compound & space group & case & theory & V/N [Å^3/atom] & lab value \\
\hline
trigonal Nb2C & #164 & - & MACE-MPA-0 (machine-learned potential) & 14 & - \\
monoclinic TiNi2Pt2 & #13 & 2 + 2 superlattice & EAM (force field) & 14 & - \\
hexagonal Ir4GaSn2Pb & #187 & 2 + 2 superlattice & r²SCAN & 19 & - \\
orthorhombic Sr2LiCuP2 & #25 & 2 + 2 superlattice & HSE06 & 22 & - \\
trigonal LiYCu2P2 & #164 & - & PET-MAD-S 1.6 (machine-learned potential) & 15 & - \\
A15 Nb3Sb & - & - & PBEsol & 18 & volume = 18.24 Å³/atom (diffraction) \\
MnFeCoGa & I-4m2 & 3 + 3 superlattice & PET-OMat-S (machine-learned potential) & 12 & - \\
BaSrCuO3 & Pmmm & 1 + 1 superlattice & HSE06 & 16 & - \\